DFT results

1. antiperovskite Ca3NSb, -1.6% uniaxial strain along [001]: DFT-LDA E_strained − E_unstrained 2.633 meV/atom, axial stress under uniaxial loading (tensile positive) -2.396 GPa
2. antifluorite Li2S (Fm-3m), +3% biaxial strain in the (110) plane: rev-vdW-DF2 V/N 16.1 A^3/atom; vs lab value: unstrained Li2S (Fm-3m): volume = 15.62 Å³/atom (diffraction)
3. AlB2-type YB2 (P6/mmm), -1.2% biaxial strain in the (0001) plane: DFT (r2SCAN) resistivity–mean free path product in the basal plane 10.60 10⁻¹⁶ Ω m², ρ × λ parallel to the c axis 14.85 10⁻¹⁶ Ω m², E_strained − E_unstrained 4.296 meV/atom, average in-plane normal stress (+ tensile, − compressive) -4.816 GPa
4. zinc-blende GaN (F-43m): DFT (PBEsol) Voigt-Reuss-Hill Poisson ratio ν_VRH 0.262, v_L (polycrystal) 7.342 km/s, polycrystalline shear wave velocity 4.170 km/s, Θ_D (elastic) 613.9 K; vs lab value: GaN (P63mc): Poisson's ratio = 0.18 (single crystal, 298 K), transverse speed of sound = 4.44 km/s (from the single-crystal elastic constants), Debye temperature = 600 K (298 K); GaN (wurtzite, P63mc): longitudinal speed of sound = 8 km/s
5. AlB2-type ZrB2 (P6/mmm): DFT (PBEsol) elastic stiffness coefficient c33 450.2 GPa, elastic stiffness coefficient c44 262.9 GPa, Voigt-Reuss-Hill Poisson ratio ν_VRH 0.136, v_L (polycrystal) 9.601 km/s, polycrystalline shear wave velocity 6.234 km/s, Θ_D (elastic) 942.4 K; vs lab value: C33 = 436 GPa (hexagonal), C44 = 247.5 GPa (single crystal, 300 K), Poisson's ratio = 0.11 (polycrystal), Debye temperature = 910 K
6. RbN3 (P4/mmm), at 8 GPa: DFT-LDA (remark: doubtful) harmonic mean of the directional hole effective masses 1.628 m0
7. Ta2VN3 (P-6m2): DFT (PBEsol) lowest optical-branch frequency at the BZ center (negative for an imaginary mode) 133.8 cm^-1
8. AgAlS2 (P3m1), +0.75% uniaxial strain along [0001]: DFT (PBEsol) V/N 17.9 A^3/atom; vs lab value: unstrained AgAlS2 (P3m1): volume = 18.14 Å³/atom (diffraction)
9. ordered Ge0.5Si0.5C (R3m), +1.6% biaxial strain in the (0001) plane: DFT (PBEsol) m_e* 0.31 m0
10. 4H-Ag: DFT (r2SCAN) resistivity–mean free path product in the basal plane 8.552 10⁻¹⁶ Ω m², ρ × λ parallel to the c axis 8.770 10⁻¹⁶ Ω m²
11. TaWSi (P3m1): WC calculated E_gap 0.00 eV
12. Li2AuSn (F-43m): PET-OMAD-S (machine-learned potential) V/N 16.6 A^3/atom; vs lab value: volume = 16.68 Å³/atom (diffraction)